Calculated properties

Within r2SCAN-L, orthorhombic GaNO<sub>2</sub>Zn<sub>2</sub> [#36] is found to have a calculated band gap of 1.23 eV.
V2CrFe [Fm-3m] was studied in HSE06 hybrid DFT, where its lowest optical phonon at the zone centre (negative if imaginary) equals 274.2 cm⁻¹.
tetragonal BiVZr [#139] (using the ZrVSb cell parameters) was studied in r2SCAN meta-GGA, where its density of states within about 0.2 eV of the Fermi level equals 0.561 states/eV per atom.
Within SevenNet-l3i5 (machine-learned potential), rhombohedral CdSe<sub>4</sub>TeZn<sub>4</sub> [#160] (ε<sub>biax</sub> = -1.6% in the (11-20) plane) is found to have a lowest optical phonon at the zone centre (negative if imaginary) of 21.95 cm⁻¹.
Within optB88-vdW, Ga3Al2AsSb4 [Imm2] (remark: doubtful: the gap is so narrow that the bands may be inverted) is found to have a hole mass (harmonic mean over directions) of 0.066 m_e.
hexagonal cadmium telluride (uniaxial strain ε = -0.5% along [0001]) was studied in optB88-vdW, where its volume equals 36.5 Å³ per atom. As measured, unstrained CdTe (F-43m) has a volume of 34.01 Å³/atom (diffraction).
Within DFT-LDA, Ti3Ir2Pt [P4/mmm] is found to have a volume of 14.5 Å³ per atom.
tetragonal AgCo<sub>2</sub>Si<sub>2</sub> [#127] was studied in r2SCAN meta-GGA, where its formation energy equals -0.20 eV per atom.
orthorhombic Al<sub>3</sub>As<sub>5</sub>B<sub>2</sub> [#44] was studied in PET-MAD-S 1.6 (machine-learned potential), where its lowest optical phonon at the zone centre (negative if imaginary) equals 85.80 cm⁻¹.
ScAlN2 [R3m] (+2% biaxial strain in the (0001) plane) was studied in GGA-PBEsol, where its calculated band gap equals 2.86 eV.
orthorhombic CaCdHf<sub>2</sub>O<sub>6</sub> [#44] was studied in r2SCAN+D3(BJ)-ATM, where its mean electron effective mass equals 0.47 electron masses.
tetragonal BMgN<sub>2</sub>Na [#119] (uniaxial strain ε = -1.5% along [001]) was studied in SevenNet-l3i5 (machine-learned potential), where its volume equals 15.1 Å³ per atom.